Computed values

ordered NiSi0.25Ge0.75 in No. 146 by MACE-MPA-0 (machine-learned potential) → C44 38.61 GPa
Hf3Cr2Al3 in No. 193 by MACE-MPA-0 (machine-learned potential) → C44 56.72 GPa, Hill-averaged Poisson ratio 0.298, v_L (polycrystal) 4.736 km/s, S-wave velocity of the polycrystalline material 2.539 km/s, Debye temperature derived from elastic moduli 328.9 K
MgAl in R-3m by MACE-MPA-0 (machine-learned potential) → C44 27.84 GPa, Hill-averaged Poisson ratio 0.307, v_L (polycrystal) 6.300 km/s, S-wave velocity of the polycrystalline material 3.321 km/s, Debye temperature derived from elastic moduli 410.4 K
ordered Mg0.5Zn0.5O in No. 160 by PET-OMAD-S (machine-learned potential) → C44 35.97 GPa
gold by LDA → C44 37.79 GPa, Hill-averaged Poisson ratio 0.438, v_L (polycrystal) 3.408 km/s, S-wave velocity of the polycrystalline material 1.129 km/s, Debye temperature derived from elastic moduli 150.1 K; vs observed: C44 42 GPa (fcc, 298 K), Poisson's ratio 0.44 (polycrystal, 295 K), longitudinal speed of sound 3.24 km/s (approximate), transverse speed of sound 1.2 km/s (polycrystal, 295 K), Debye temperature 162 K (fcc)
HfN in Fm-3m, on the lattice of TiN by GGA-PBE → C44 154.7 GPa, Hill-averaged Poisson ratio 0.299, v_L (polycrystal) 7.354 km/s, S-wave velocity of the polycrystalline material 3.940 km/s, Debye temperature derived from elastic moduli 616.2 K; vs observed: unstrained HfN (B1, Fm-3m): Debye temperature 421 K (calorimetric, computed per mole of metal atoms, not per mole of all atoms, low-temperature specific heat); unstrained HfN (cubic, Fm-3m): Poisson's ratio 0.25
Ba2SrHf3O9 in No. 123 by MACE-MPA-0 (machine-learned potential) → C44 87.39 GPa, Hill-averaged Poisson ratio 0.248, v_L (polycrystal) 6.073 km/s, S-wave velocity of the polycrystalline material 3.513 km/s, Debye temperature derived from elastic moduli 474.6 K
CsMgBi in P4/nmm by PBEsol+SOC → C44 6.82 GPa, Hill-averaged Poisson ratio 0.235, v_L (polycrystal) 2.339 km/s, S-wave velocity of the polycrystalline material 1.377 km/s, Debye temperature derived from elastic moduli 135.7 K